Calculated properties

We ran r2SCAN+U on weberite-type Ag2NiCrF7 and found that its calculated density is 5.32 g cm⁻³ and its E_hull (compound itself excluded from the hull) is 9 meV/atom.
We ran r2SCAN meta-GGA on a (11-1) slab of CeCuSe2 in P2_1/c and found that its IP is 4.49 eV.
We ran HSE06 hybrid DFT on CoPtGa2O6 in Pnnm and found that its calculated band gap is 2.76 eV.
We ran r2SCAN meta-GGA on a (111) slab of antifluorite lithia and found that its IP is 4.10 eV.
When TiO2 in P-31m is calculated with r2SCAN+U+rVV10, the formation energy per atom is -3.23 eV/atom. In the lab, TiO2 (P42/mnm) shows a formation enthalpy of -3.261 eV/atom (298 K, CODATA review of thermochemical data).
We ran r2SCAN+U on Cu2MoO5 in I41/a and found that its max. AM spin splitting is 0.58 eV, its mean altermagnetic band splitting is 0.157 eV and its stabilization energy of the best altermagnetic state over the best non-altermagnetic state is 1.4 meV per magnetic atom.
We ran r2SCAN+U on Ni2FeSbO6 in R3 and found that its shear modulus is 85 GPa and its modulus of elasticity in tension is 222 GPa.
We ran r2SCAN+rVV10 on Ba2GaSe3 in P2_1 and found that its formation energy per atom is -1.82 eV/atom.
When the (010) surface of MnGeO4 in Pmn21 is calculated with r2SCAN+U, the surface energy γ is 1.12 J/m2.
We ran r2SCAN meta-GGA on Ti4Fe3Rh4Sn4 in P-43m and found that its maximum local magnetic moment is 2.46 Bohr magnetons, its magnetization is 0.08 T, its absolute value of the spin polarization at E_F is 4 % and its energy of the lowest non-ferromagnetic order relative to the ferromagnetic state is -103 meV per magnetic atom.
We ran r2SCAN meta-GGA on Cd3Be2O5 in Pca2_1 and found that its volume is 10.6 A^3/atom.
We ran r2SCAN+rVV10 on In13P11S3 in P3 and found that its formation energy per atom is -0.39 eV/atom.
When Ni2O in Pn-3m is calculated with r2SCAN+U, the calculated density is 6.25 g cm⁻³.
When the (01-4) surface of SrO2 in P1 is calculated with r2SCAN meta-GGA (remark: may be polar), the surface energy γ is 0.47 J/m2.
We ran r2SCAN meta-GGA on Ba2SiSb6 in C2/m and found that its calculated density is 5.68 g cm⁻³, its E_hull (compound itself excluded from the hull) is 209 meV/atom, its atomization energy per atom is 3.08 eV/atom and its DOS at E_F is 0.33 per eV per atom.
When layered LiTiO2 in R-3m (double counting: following, kelvin: 600) is calculated with r2SCAN+DMFT at 600 K, paramagnetic, the charge gap of the paramagnetic DMFT solution is 0.0 eV, the DMFT long-time local moment along one axis in the paramagnetic state, maximum over sites is 0.32 Bohr magnetons and the largest equal-time local moment ⟨m_z²⟩^(1/2) from dynamical mean-field theory (DMFT) is 1.34 Bohr magnetons.